{"compound": "InGaN2", "space_group": "P-4m2", "method": "PBEsol", "computed band gap [eV]": 0.29, "experiment": "In0.5Ga0.5N (alloy, wurtzite, P63mc): band gap 1.75 eV (film, 295 K, optical absorption)"}
{"compound": "alpha-copper gallium oxide", "system": "+2% biaxial strain in the (0001) plane", "method": "GW (G0W0 from PBE)", "computed band gap [eV]": 2.06, "experiment": "unstrained CuGaO2 (R-3m): band gap 2.55 eV (powder, optical absorption)"}
{"compound": "boron nitride (BN)", "space_group": "P6̄m2, no. 187", "method": "GW (G0W0 from PBE)", "computed band gap [eV]": 5.96, "experiment": "optical gap 6.04 eV (deep-UV cryogenic micro-photoluminescence of the exciton)"}
{"compound": "Cu3VSe4", "space_group": "I-43m", "method": "PBEsol", "computed band gap [eV]": 0.00}
{"compound": "LaIrSi₃", "space_group": "I4mm, no. 107", "system": "+2% biaxial strain in the (001) plane", "method": "PW91", "computed band gap [eV]": 0.00, "experiment": "unstrained LaIrSi3 (I4mm): band gap 0 eV (a metal, no gap)"}
{"compound": "GeS", "space_group": "R3m", "method": "r2SCAN", "remark": "doubtful: it relaxed to a cell whose proportions differ from the given one's by over 8%", "computed band gap [eV]": 0.49, "experiment": "GeS (orthorhombic layered, Pnma): band gap 1.69 eV (80 K, optical absorption)"}
{"compound": "TiCuAl2", "space_group": "P4/mmm", "method": "PBEsol", "computed band gap [eV]": 0.00}
{"compound": "cubic trivanadium silicide", "system": "on the lattice of V3Ge", "method": "PBEsol", "computed band gap [eV]": 0.00, "experiment": "unstrained V3Si (Pm-3n): band gap 0 eV (a metal, no gap)"}
{"compound": "AlBAs₂", "space_group": "P4̄m2, no. 115", "system": "at 2 GPa", "method": "GW (G0W0 from PBE)", "computed band gap [eV]": 1.18}
{"compound": "zincblende boron phosphide", "system": "-0.5% uniaxial strain along [111]", "method": "PBE", "computed band gap [eV]": 1.19, "experiment": "unstrained BP (adamantine, F-43m): band gap 2.0 eV (300 K)"}
{"compound": "SrCd₂P₂", "space_group": "P3̄m1, no. 164", "method": "PBEsol", "computed band gap [eV]": 0.77, "experiment": "band gap 1.29 eV (a direct gap, at 298 K, by photoluminescence, on a powder)"}
{"compound": "indium(III) phosphide (InP)", "system": "-1.5% biaxial strain in the (111) plane", "method": "HSE06@PBE", "computed band gap [eV]": 1.40, "experiment": "unstrained InP (sphalerite, F-43m): band gap 1.3 eV"}
{"compound": "antifluorite rubidium sulphide", "space_group": "Fm3̄m, no. 225", "system": "-1.6% biaxial strain in the (001) plane", "method": "GW (G0W0 from PBE)", "computed band gap [eV]": 3.65}
{"compound": "2H-silicon carbide", "space_group": "P6₃mc, no. 186", "system": "+3% biaxial strain in the (0001) plane", "method": "r²SCAN+D4", "computed band gap [eV]": 2.77, "experiment": "unstrained SiC (2H, P63mc): band gap 3.33 eV (indirect)"}
{"compound": "AlBN2", "space_group": "R3m", "method": "GLLB-SC", "computed band gap [eV]": 5.44}
{"compound": "Li₄BrCl₃", "space_group": "Pm3̄m, no. 221", "method": "PBEsol", "computed band gap [eV]": 5.94}
{"compound": "GaB3P4", "space_group": "P-43m", "method": "PBEsol", "computed band gap [eV]": 0.28}
{"compound": "AlSb", "space_group": "F-43m", "method": "PBE", "computed band gap [eV]": 1.23, "experiment": "band gap 1.62 eV (cubic, 298 K)"}
{"compound": "tetragonal LaC2", "space_group": "I4/mmm", "system": "+2.4% biaxial strain in the (001) plane", "method": "LDA", "computed band gap [eV]": 0.00, "experiment": "unstrained LaC2 (tI6 (CaC2 type), I4/mmm): band gap 0 eV (a metal, no gap)"}
{"compound": "hcp lutetium", "method": "rev-vdW-DF2", "computed band gap [eV]": 0.00, "experiment": "band gap 0 eV (a metal, no gap)"}
{"compound": "aluminum arsenide (AlAs)", "system": "-3.6% uniaxial strain along [110]", "method": "LDA", "computed band gap [eV]": 1.04, "experiment": "unstrained AlAs (F-43m): band gap 2.16 eV (approximate)"}
{"compound": "rock-salt CaS", "space_group": "Fm-3m", "system": "at 2 GPa", "method": "PBEsol", "computed band gap [eV]": 2.08, "experiment": "CaS (Fm-3m) at ambient pressure: band gap 4.41 eV"}
{"compound": "TiTaNb2N4", "space_group": "P4mm", "method": "PBE", "computed band gap [eV]": 0.00}
{"compound": "rocksalt titanium monocarbide", "method": "LDA+SOC", "computed band gap [eV]": 0.00}
{"compound": "hexagonal lanthana", "method": "PBEsol", "computed band gap [eV]": 3.78, "experiment": "band gap 6.0 eV (indirect, approximate)"}
{"compound": "NaP₃", "space_group": "R3̄m, no. 166", "method": "PBEsol", "computed band gap [eV]": 0.77}
{"compound": "SnSi₅", "space_group": "I4̄m2, no. 119", "method": "LDA", "computed band gap [eV]": 0.15}
{"compound": "stishovite (silicon dioxide)", "space_group": "P4₂/mnm, no. 136", "system": "-1% uniaxial strain along [110]", "method": "GW (G0W0 from PBE)", "computed band gap [eV]": 8.34, "experiment": "unstrained SiO2 (P42/mnm): optical gap 8.75 eV (single crystal, 290 K, optical absorption threshold)"}
{"compound": "antiperovskite Sr3NSb", "space_group": "Pm-3m", "system": "+1.6% biaxial strain in the (111) plane", "method": "HSE06", "computed band gap [eV]": 0.93, "experiment": "Sr3NSb (Pm-3m): optical gap 1.15 eV (at an unstated temperature, by diffuse reflectance, on a powder)"}
{"compound": "ScAl₂N₃", "space_group": "P3m1, no. 156", "system": "+1% uniaxial strain along [0001]", "method": "PBE", "computed band gap [eV]": 2.92}
{"compound": "antiperovskite Ca₃NSb", "system": "-1% biaxial strain in the (111) plane", "method": "r2SCAN", "computed band gap [eV]": 0.68}
{"compound": "Ag₂CuAl", "space_group": "P3m1, no. 156", "method": "PW91", "computed band gap [eV]": 0.00}